{"compound": "TaRb3Te3Se", "space_group": "R3m", "method": "HSE06 with spin-orbit coupling", "calculated band gap Eg [eV]": 2.02}
{"compound": "ScMg2SbO6", "space_group": "R3", "method": "G0W0 with spin-orbit coupling", "calculated band gap Eg [eV]": 6.52}
{"compound": "Cu3TlS2", "space_group": "C2/m", "method": "r²SCAN", "calculated band gap Eg [eV]": 0.55}
{"compound": "tantalum(V) oxide", "space_group": "Pnma", "method": "an optimally tuned hybrid with spin-orbit coupling", "calculated band gap Eg [eV]": 5.35, "experiment": "Ta2O5 (phase not stated): band gap 4.2 eV (300 K)"}
{"compound": "NbV3O8", "space_group": "Cmmm", "method": "HSE", "calculated band gap Eg [eV]": 1.55}
{"compound": "InBiS2", "space_group": "P2_1/m", "method": "HSE", "remark": "without spin-orbit coupling", "calculated band gap Eg [eV]": 0.20}
{"compound": "Sb2Te2S", "space_group": "R-3m", "method": "r2SCAN+rVV10", "calculated band gap Eg [eV]": 0.28}
{"compound": "MoO5P", "space_group": "Cc", "method": "r2SCAN+U", "calculated band gap Eg [eV]": 1.84}
{"compound": "Fe6GaSi", "space_group": "P4/mmm", "method": "r²SCAN", "calculated band gap Eg [eV]": 0.00}
{"compound": "Al2Zn5S8", "space_group": "I-4m2", "method": "HSE", "calculated band gap Eg [eV]": 3.55}
{"compound": "Rb2GeS3", "space_group": "C2/m", "method": "HSE", "calculated band gap Eg [eV]": 3.39}
{"compound": "Mo2C", "space_group": "P-31m", "method": "r²SCAN", "calculated band gap Eg [eV]": 0.00, "experiment": "Mo2C (hexagonal, L'3 type, P63/mmc): band gap 0 eV (a metal, no gap)"}
{"compound": "PbP2S6", "space_group": "R3", "method": "HSE", "calculated band gap Eg [eV]": 1.04}
{"compound": "VBi2O5", "space_group": "Ama2", "method": "r2SCAN+U", "calculated band gap Eg [eV]": 0.79}
{"compound": "Al2InN3", "space_group": "Cmc2_1", "method": "HSE", "calculated band gap Eg [eV]": 2.77}
{"compound": "AgIn3As2S2", "space_group": "P-4m2", "method": "HSE", "calculated band gap Eg [eV]": 0.64}
{"compound": "Ca3BN3", "space_group": "P4/mmm", "method": "GW (G₀W₀@HSE06)", "calculated band gap Eg [eV]": 1.86}
{"compound": "Cu3PS4", "space_group": "I-42m", "method": "HSE", "calculated band gap Eg [eV]": 2.40}
{"compound": "ZnCaF4", "space_group": "Cmc2_1", "method": "HSE", "calculated band gap Eg [eV]": 6.88}
{"compound": "ruthenium tetraboride", "space_group": "Pmmn", "method": "HSE", "calculated band gap Eg [eV]": 0.00}
{"compound": "irarsite (IrAsS)", "space_group": "P2_13", "method": "HSE", "calculated band gap Eg [eV]": 2.46}
{"compound": "Ti2MnO5", "space_group": "Cmcm", "method": "r2SCAN+U", "calculated band gap Eg [eV]": 1.97}
{"compound": "LuMnGe2", "space_group": "Pbam", "method": "r²SCAN", "calculated band gap Eg [eV]": 0.00}
{"compound": "BeCs2O2", "space_group": "P2_1/c", "method": "HSE", "calculated band gap Eg [eV]": 4.13}
{"compound": "Ba2Sr(CO3)3", "space_group": "P63mc", "method": "HSE", "calculated band gap Eg [eV]": 6.12}
{"compound": "wolframite-type gallium orthotantalate", "method": "HSE", "calculated band gap Eg [eV]": 5.17, "experiment": "band gap 4.61 eV (powder, diffuse reflectance)"}
{"compound": "Ga3K", "space_group": "I-4m2", "method": "r²SCAN", "calculated band gap Eg [eV]": 0.43}
{"compound": "Zr2NiAl3", "space_group": "R-3m", "method": "r²SCAN", "calculated band gap Eg [eV]": 0.00}
{"compound": "CuSbSe", "space_group": "Pbcn", "method": "HSE", "calculated band gap Eg [eV]": 0.55}
{"compound": "Y3Co3Ru", "space_group": "Cmcm", "method": "r²SCAN", "calculated band gap Eg [eV]": 0.00}
{"compound": "foordite (tin niobate)", "method": "G0W0 with spin-orbit coupling", "calculated band gap Eg [eV]": 3.07, "experiment": "band gap 2.3 eV"}
{"compound": "Ba3Ag4As4", "space_group": "Immm", "method": "HSE06 with spin-orbit coupling", "calculated band gap Eg [eV]": 0.00}